When ordered In₀.₇₅Al₀.₂₅N in R3m (-1% (101̄0) biaxial strain) is calculated with PBEsol, the volume is 14.1 Å³/atom.

When CdTe (ε_[001] = +0.8%, uniaxial) is calculated with r2SCAN (remark: without LO-TO splitting), the top optical phonon is 136 cm-1. In the lab, unstrained CdTe (F-43m) shows a highest zone-centre phonon of 141 cm⁻¹ (Raman scattering).

We ran LDA on AlN₃Sc₂ in Immm (+1.5% (001) biaxial strain) (remark: doubtful) and found that its mean electron mass is 0.29 m_e.

When N₅Sc₄Y in I4/mmm is calculated with PET-OMat-S (machine-learned potential), the lowest optical phonon at the zone centre (negative if imaginary) is 126.2 cm⁻¹.